| Formula | Space group | System | Method | Remark | Result | experiment |
|---|---|---|---|---|---|---|
| (11-20)-oriented rhombohedral ordered Ga0.5Sc0.5N surface | #160 | 8.3 Å film | PBEsol | - | conduction band minimum below the vacuum level 2.71 eV | - |
| Sn3SiS8 | - | sheet | PBEsol | - | cell length a 6.148 Å; unit-cell edge length b 7.111 Å; vertical height h between the lowest and highest atoms 2.980 Å | - |
| Fe6Al2C | P4/mmm | - | PBEsol | - | density of states within about 0.4 eV of the Fermi energy 0.840 states/eV per atom; spin polarization near the Fermi level -40.69 %; largest local spin magnetic moment μ_spin 2.210 μ_B | - |
| α-GeSe | - | 2D form, 2 layers | HSE06@PBE | - | computed direct band gap 1.518 eV | GeSe (Pnma): smallest direct gap 1.52 eV (nanostructure, 4 layers, diffuse reflectance) |
| W | - | slab cut parallel to the (110) plane, about 11 Å thick | PBEsol | - | work function φ 4.84 eV | - |
| monoclinic BiNbO4 | #13 | - | PBE | - | mean atomic volume 13.6 Å^3/atom | BiNbO4 (P-1): volume 13.55 Å³/atom (diffraction) |
| (100)-oriented tetragonal Sr2MgWO6 surface | #87 | 11.1 Å film | r2SCAN | - | conduction band minimum below the vacuum level 3.41 eV | - |
| 2H-WS2 | P63/mmc | sheet, 2 layers | r²SCAN+D3(BJ) | - | mean NN distance 2.406 Å; vertical height h between the lowest and highest atoms 9.347 Å; average interlayer distance d 6.223 Å | - |
| 1T-TiSe2 | #164 | 2D form, 3 layers | optB88-vdW | - | cleavage energy Ecl 0.43 J m-2 | - |
| (110)-oriented zincblende Si0.5Ge0.5 surface | - | 17.7 Å film, hydrogen-capped | LAK | - | ionisation energy 4.68 eV | - |
| rhombohedral ordered Ge0.75Si0.25 | #166 | Al replacing Si, 1 in 8 | PW91 | doubtful: it includes the strain energy of another functional's geometry | substitution energy E_sub 0.28 eV | - |
| Ta5NbC3N3 | Amm2 | - | PBEsol | - | mean atomic volume 11.6 Å^3/atom | - |
| monoclinic ordered Mg0.4Zn0.6O | #12 | N replacing O (site 1 of 3), 1 in 15 | PBE | - | substitution energy E_sub 4.87 eV | - |
| (11-20)-oriented rhombohedral CdGa4As4S surface | #160 | 6.0 Å film | PBEsol | - | conduction band minimum below the vacuum level 4.70 eV | - |
| In2Ga2STe3 | P3m1 | Mg substituting for In (next to 1 In and 3 S), 12.5% Mg | PBE0 | doubtful: the cells may be in different spin or electronic states, so their differences needn't come from the stated change | computed widest DOS gap near the Fermi level EF 1.001 eV | - |
| Cd3Zn2Se4Te | Cm | (010) surface, 8.6 Å film | PBE | - | ionisation energy 5.63 eV | - |
| AgCuSn | - | slab cut parallel to the (001) plane, about 13 Å thick | PBEsol | - | density of states within about 0.2 eV of the Fermi energy 0.454 states/eV per atom | - |
| VF4 | - | O replacing F (1-fold site) in a sheet, 12.5% O | r2SCAN | - | ionisation energy 8.29 eV | - |
| KO3 | I4/mcm | - | PBE | doubtful | density of states within about 0.4 eV of the Fermi energy 0.662 states/eV per atom | - |
| Li2Sr2Mg2O5 | P-3m1 | neutral Sr vacancy, 33-atom cell | PBE | - | total spin magnetic moment of the cell 1.996 μ_B; largest local spin magnetic moment μ_spin 0.201 μ_B | - |
| (110)-oriented tetragonal NiW surface | #123 | 11.2 Å film | PBE | - | work function φ 4.35 eV | - |
| cubic perovskite SrNbO3 | #221 | - | revPBE | - | density of states within about 0.4 eV of the Fermi energy 0.250 states/eV per atom | - |
| trigonal W2NbCrN4 | #156 | - | rev-vdW-DF2 | - | density of states within about 0.4 eV of the Fermi energy 0.484 states/eV per atom | - |
| (010)-oriented orthorhombic GeSc2SeTe3 surface | #44 | 8.7 Å film | PET-OMAD-S (machine-learned potential) | - | surface formation energy 0.36 J m-2 | - |